First-principles data

MS0 run on Y2IrCuC (space group P4/mmm) finished: volume = 19 Å3/atom
DFT (r2SCAN) run on β-CuCNS (space group P63mc) finished: volume = 17 Å3/atom; vs measured: CuCNS (Pbca): volume = 16.53 Å³/atom (diffraction)
hybrid DFT (HSE06) run on tetragonal Au6 Cd1 Pd1 (space group I4/mmm), at 2 GPa finished: volume = 17 Å3/atom
DFT-LDA run on cubic Ba1 In1 O3 (space group Pm-3m) finished: volume = 14 Å3/atom
DFT (r2SCAN) run on tetragonal Mg2 Pt1 Sr1 Zn1 (space group I4mm) finished: volume = 23 Å3/atom
BLYP run on cubic F6 Pb1 Rb2 Zn1 (space group Fm-3m), at 2.5 GPa finished: volume = 18 Å3/atom
DFT (r2SCAN) run on cubic Ir3 Ru1 (space group Pm-3m) finished: volume = 14 Å3/atom
PET-OMAD-S+D3(BJ) (machine-learned potential) run on triclinic Hf2 S3 Se3 Ti1 (space group P1), at 1.5 GPa finished: volume = 20 Å3/atom
hybrid DFT (HSE06) run on orthorhombic Cl4 Cs1 Li2 Rb1 (space group Amm2) finished: volume = 29 Å3/atom
DFT (PBEsol) run on orthorhombic barium azide (space group Fddd) finished: volume = 17 Å3/atom
PET-OMat-S (machine-learned potential) run on tetragonal Ga2 In1 P3 (space group I-4m2), -2.4% biaxial strain in the (001) plane finished: volume = 22 Å3/atom
SevenNet-l3i5 (machine-learned potential) run on SrAl4 (space group I4/mmm) finished: volume = 22 Å3/atom
WC run on tetragonal Co2 Nb1 Si2 Ta1 (space group P-4m2), -1.5% biaxial strain in the (001) plane finished: volume = 14 Å3/atom
vdW-DF run on tetragonal Bi1 K2 Mg2 Sb1 (space group P4mm) finished: volume = 34 Å3/atom
HSE12+SOC run on η-AuSn4 (space group Ccce), +1.6% uniaxial strain along [001] finished: volume = 25 Å3/atom; vs measured: unstrained AuSn4 (Aea2): volume = 24.84 Å³/atom (diffraction)
GFN1-xTB (tight binding) run on Zr3S2Se4 (space group R3) (remark: doubtful: it relaxed to a cell whose proportions differ from the given one's by over 8%) finished: volume = 24 Å3/atom